Computed values

According to GGA-PBEsol, Ge₁₃C (I-4m2, tetragonal) (-2% (001) biaxial strain) (remark: without LO-TO splitting) has a top zone-centre optical mode of 472 cm^-1.

According to GGA-PBEsol, YTiAg4 (Cmmm) has a DOS within ~0.2 eV of EF of 0.628 states/eV per atom, a spin polarisation of the electronic states near the Fermi level of 34.56 %, a modulus of rigidity (Hill average) of 27.45 GPa, an E_Hill of 75.76 GPa, a largest local spin magnetic moment μ_spin of 0.546 μ_B and a polarization-averaged intraband plasma energy of 2.902 eV.

At the GGA-PBEsol level, Ga5PAsSb3 (R3m) (+1.5% uniaxial strain along [11-20]) shows a calculated electronic band gap of 0.00 eV.

According to HSE06+D3, YSeI (Pmmn, orthorhombic) (-1% (001) biaxial strain) has a calculated direct gap Eg,dir of 3.103 eV, a ΔE vs. the undeformed cell of 1.759 meV atom⁻¹ and a mean in-plane stress (negative in compression) of -0.790 GPa.

According to MACE-MPA-0 (machine-learned potential), LaInO (P4/nmm) has a volume per atom of 23.8 Å3/atom.

At the r²SCAN level, MgLu3O (Pmmm) (on the lattice of MgSc3O) shows a DOS within ~0.2 eV of EF of 0.613 states/eV per atom, a polarization-averaged intraband plasma energy of 4.065 eV and a product of resistivity and electron mean free path, averaged over directions of 13.60 10⁻¹⁶ Ω m².

At the r²SCAN level, ordered Zn₀.₂₅Hg₀.₇₅Se (Amm2, orthorhombic) shows a unit cell dimension a of 4.271 Å, a lattice constant b of 10.67 Å, a c lattice constant of 10.24 Å, a D_calc of 6.994 g/cm^3 and an avg. NN distance rNN of 2.561 Å.

According to SevenNet-l3i5 (machine-learned potential), TiNbAu (P4/nmm, tetragonal) (at a pressure of 16 GPa) (remark: without LO-TO splitting) has a top zone-centre optical mode of 241 cm^-1.

At the HSE level, CaThF₆ (Fm-3m, cubic) (remark: without LO-TO splitting) shows a top zone-centre optical mode of 571 cm^-1.

At the r²SCAN level, Al2SiS (I-42d) (+2% uniaxial strain along [100]) shows a ΔE vs. the undeformed cell of 1.764 meV atom⁻¹ and a σ (uniaxial, tension positive) of 1.359 GPa.

At the SevenNet-0 (machine-learned potential) level, NaRhF₆ (R-3, rhombohedral) (remark: doubtful: it relaxed to a cell whose proportions differ from the given one's by over 8%; without LO-TO splitting) shows a top zone-centre optical mode of 598 cm^-1.

In experiments on SiO2 (P42/mnm), the optical gap is 8.75 eV (single crystal, 290 K, optical absorption threshold). According to HSE, silica (Cc, monoclinic) has a calculated direct gap Eg,dir of 7.528 eV.

At the optB88-vdW level, Pt2ZrS4Te2 (P3m1) shows a DOS within ~0.2 eV of EF of 0.222 states/eV per atom.

At the GGA-PBEsol level, Mo₃Ru₂Cu₃ (P-4m2, tetragonal) (remark: without LO-TO splitting) shows a top zone-centre optical mode of 238 cm^-1.

According to HSE, Sc₃Zn₂Cd (P4/mmm, tetragonal) has a DOS within ~0.2 eV of EF of 0.621 states/eV per atom.

At the HSE level, CuIn3Sb2Te2 (P-4m2) (-3% uniaxial strain along [100]) shows a calculated direct gap Eg,dir of 0.452 eV.

Experiment gives unstrained SrAl4O7 (C2/c) a volume of 13.03 Å³/atom (diffraction). According to GGA-PBEsol, strontium dialuminate (C2/c, monoclinic) (uniaxial strain ε = -2% along [010]) has a volume per atom of 13.0 Å3/atom.

Experiment gives InSb (zinc blende, F-43m) at ambient pressure a band gap of 0.23 eV (literature experimental data extrapolated to 0 K). At the HSE level, indium antimonide-I (at a pressure of 2 GPa) shows a calculated electronic band gap of 0.57 eV.

According to DFT-LDA, ordered Ta₁.₅Nb₀.₅Cr (P4/mmm, tetragonal) (fixed Ta₃NbMo₂ cell) has a DOS within ~0.2 eV of EF of 1.161 states/eV per atom.

According to HSE, CoPd₅ (P-62m, hexagonal) (remark: doubtful: the run may have ended in a false, metastable or unconverged electronic or spin state) has a heat of formation of -0.14 eV atom⁻¹.

According to GGA-PBEsol, CaMgCdSb₂ (Cm, monoclinic) has a D_calc of 5.019 g/cm^3, an avg. NN distance rNN of 2.926 Å, an average nearest-neighbor distance around Mg (CN = 4) of 2.874 Å and an average nearest-neighbor distance around Cd (CN = 4) of 2.874 Å.

At the GGA-PBEsol level, rhombohedral antimony (R-3m, rhombohedral) (remark: doubtful) shows a DOS within ~0.4 eV of EF of 0.227 states/eV per atom.

According to GGA-PBEsol, ZrZnCu (P-6m2) (remark: doubtful) has a resistivity ρ at 300 K of 41.6 μΩ cm.

Experiment gives unstrained InVO4 (Cmcm) a highest zone-centre phonon of 918 cm⁻¹ (Raman). At the GGA-PBEsol level, CrVO4-type indium vanadate (-0.75% (100) biaxial strain) (remark: without LO-TO splitting) shows a top zone-centre optical mode of 930 cm^-1.